Calculated properties

1. GdMoO4Cl in C2/m: r²SCAN density 4.70 g/cm3, E<sub>coh</sub> per atom 5.90 eV/atom
2. CaEu<sub>3</sub>Si<sub>2</sub>O<sub>8</sub> in P-3m1, No. 164: r²SCAN magnetization M 1.5 Bohr magnetons per atom
3. Li3SbS4 in P-43m: GGA-PBE V/N 29 Å3/atom
4. gadolinium borate (GdBO<sub>3</sub>) in Pm-3m, No. 221: r²SCAN V/N 9 Å3/atom [measured: GdBO3 (P63/mmc): volume = 12.60 Å³/atom (diffraction)]